When the (10-10) surface of Sc6ZnBi2 (P-62m) (13.5 Å film) is calculated with GGA-PBEsol, the density of states within about 0.2 eV of the Fermi energy is 1.648 states/eV per atom.
When Mo substituting for Nb (Mo_Nb) in Ta4NbCN4 (P3m1) (substitution level 1/4) is calculated with PET-OMAD-S (machine-learned potential), the substitutional energy is 0.50 eV.
When a (10-10)-oriented surface of hexagonal YH3O3 (d_slab = 10.8 Å) is calculated with N12-SX, the ionization energy is 6.69 eV.
We ran HSE on a (110)-oriented surface of LiAlTe2 (I-42d) (d_slab = 20.2 Å) and found that its ionization energy is 6.23 eV.
When a (11-20)-oriented surface of BaMgZn2Ga2 (P-3m1) (d_slab = 8.8 Å) is calculated with MS-PBEl, the calculated band gap is 0.00 eV.
When the (11-20) surface of Sc2TeSe (R-3m) (13.8 Å film) is calculated with HISS (remark: doubtful: it includes the strain energy of another functional's geometry), the surface energy is 0.75 J/m².
We ran HSE on YBiO4 (I41/amd) and found that its calculated band gap is 2.68 eV.
We ran HSE12s on Fe substituting for Pd in TiPdGe (P-62m) (1 in 9) and found that its density of states within about 0.4 eV of the Fermi energy is 0.340 states/eV per atom, its spin polarisation near the Fermi level is -7.79 %, its total spin moment per cell is 3.065 μB and its highest spin moment of any atom is 3.320 μB.
We ran r2SCAN+rVV10 on 3R β-CuCNS (R3m) and found that its calculated widest band gap in the vicinity of the Fermi level is 2.297 eV and its calculated HOMO-LUMO gap is 2.297 eV. In experiments on CuCNS (R3m), the band gap is 3.6 eV (beta, hexagonal (rhombohedral), powder, UV-visible absorption).
When a (010)-oriented surface of TiW2NbO8 (Cmm2) (d_slab = 3.4 Å) is calculated with GGA-PBEsol, the workfunction is 5.08 eV.
When Ba3Ru2O8 (R-3m) is calculated with r²SCAN, the spin polarisation near the Fermi level is -88.92 % and the highest spin moment of any atom is 0.573 μB.
When a neutral vacancy on the Te sublattice (V_Te) in CsLaTe2 (R-3m) (28-atom supercell) is calculated with r²SCAN (remark: doubtful: the moment doesn't fit the electron count, so bands are partly filled on this k-mesh), the total spin moment per cell is 0.848 μB and the highest spin moment of any atom is 0.058 μB.
We ran PET-OMat-S (machine-learned potential) on Sc2Cu4AlGa5 (Cmmm) and found that its bulk modulus K is 94 GPa.
We ran r²SCAN on neutral antisite Na on the In sublattice (Na_In) in NaCd2InS4 (I-42m) (32-atom simulation cell, with respect to the elemental phases) and found that its defect formation enthalpy ΔHf is 3.12 eV.
We ran r2SCANh on Au substituting for Co in CoOsF6 (R-3) (1 in 4) and found that its calculated widest band gap in the vicinity of the Fermi level is 0.940 eV, its calculated HOMO-LUMO gap is 0.174 eV, its total spin moment per cell is 18 μB and its highest spin moment of any atom is 2.751 μB.
When a (100)-oriented surface of Sc5GeTe4 (I4/m) (d_slab = 4.6 Å) is calculated with r²SCAN, the workfunction is 3.53 eV.
When a neutral interstitial N atom (N_i) in Mg9In2Sn (P4/mmm) (24-atom supercell) is calculated with r²SCAN, the largest host-atom relaxation distance is 0.093 Å.
When a (100) film of RuCoNiAl (about 7 Å thick, with Pt for the outermost Al) is calculated with GGA-PBEsol, the workfunction is 5.12 eV.
We ran r²SCAN on Ir substituting for Ni (Ir_Ni) in L12 Ni3Sn (Pm-3m) (substitution level 1/24) and found that its unit-cell parameter a is 3.703 Å, its average distance from the impurity site to the 12 nearest atoms is 2.655 Å and its change in average atomic volume is 1.242 %.
When a (10-10)-oriented surface of Ti6In2N (P-3m1) (d_slab = 10.2 Å) is calculated with PET-OMat-S (machine-learned potential), the surface energy is 1.45 J/m².
When YCoIr4 (Cmmm) is calculated with GGA-PBEsol, the average distance between Ir and its 6 nearest neighbours is 2.586 Å.
We ran LAK on Pb2Bi2S5 (P-3m1) and found that its conduction-band effective mass is 0.30 m₀.
We ran HSE on Ga4Al2As5Sb (P1) and found that its calculated widest band gap in the vicinity of the Fermi level is 1.294 eV and its calculated HOMO-LUMO gap is 1.294 eV.
We ran GGA-PBEsol on a neutral vacancy on the Pt sublattice (V_Pt) (next to 4 Ag and 8 Pt) in Pt6AgSn (P4/mmm) (32-atom supercell) and found that its density of states within about 0.4 eV of the Fermi energy is 0.833 states/eV per atom.
When the (100) surface of Ti3MoN2 (C2/m) (8.5 Å film) is calculated with GGA-PBEsol, the workfunction is 3.44 eV.
When Ni3CuAl3 (R3m) is calculated with GGA-PBEsol, the average volume per atom is 12.4 Å^3/atom.
When Ru4NiAl5 (P4/mmm) is calculated with MACE-MPA-0 (machine-learned potential), the minimum optical phonon frequency ω_min at the Γ point (imaginary modes negative) is 77.06 cm-1.
We ran r2SCAN+rVV10 on NaLi2Rh3S6 (R-3) and found that its conduction-band effective mass is 0.60 m₀.
We ran HSE on a (110) film of VPt8 (about 12 Å thick, with Au for the outermost Pt) and found that its workfunction is 5.02 eV.
When neutral antisite Ga on the Pt sublattice (Ga_Pt) in LaPtGaN (P4/nmm) (32-atom supercell) is calculated with GGA-PBEsol, the density of states within about 0.4 eV of the Fermi energy is 0.331 states/eV per atom.
We ran SG4 on a (110)-oriented surface of alpha-ZrSi (Pnma) (d_slab = 9.9 Å) and found that its workfunction is 3.88 eV.
We ran GGA-PBEsol on a neutral Pt vacancy (next to 4 Co, 3 Fe and 5 Pt) in FeCoPt2 (Cm) (36-atom cell) and found that its avg. 1NN radial relaxation around the defect (+ outward, − inward) is -0.048 Å and its largest host-atom relaxation distance is 0.086 Å.